DFT results

Task: estimate the DFT-HSE06 result for the (100) facet of hafnium cobalt silicide (HfCoSi3) in Cmmm, orthorhombic (thickness t = 5.7 Å).
Answer: work function 4.8 eV

Task: estimate the DFT-PBEsol result for the point defect Zn_{La}[0] in Ca-La-Zn compound CaLa2Zn3 in P4/mmm, tetragonal (calculated in a cell of 24 atoms).
Answer: density of states within about 0.4 eV of the Fermi level 0.808 states/eV per atom

Experimentally, Cd1 Na1 S3 Sb1 (C2/c) has a = 8.133, b = 8.13, c = 17.26 Å (crystal structure refinement, on the paper's own axes). Experimentally, Cd1 Na1 S3 Sb1 (monoclinic) has a density of 4.23 g/cm³ (X-ray density from unit cell).
Q: What does DFT-HSE06 give for Cd1 Na1 S3 Sb1 in C2/c, monoclinic?
A: The lattice constant a is 8.267 Å, the lattice constant b is 8.394 Å, the lattice constant c is 17.09 Å, the density is 4.066 g/cm³, the mean distance to the nearest neighbour is 2.543 Å and the β of the conventional cell is 103.2 °.

Q: What does DFT-r2SCAN give for the point defect Sc_{Zr} in zirconium silver sulfide (Zr2AgS4) in I4_1/amd, tetragonal (1/8 substitution)?
A: The substitution energy is -1.0 eV.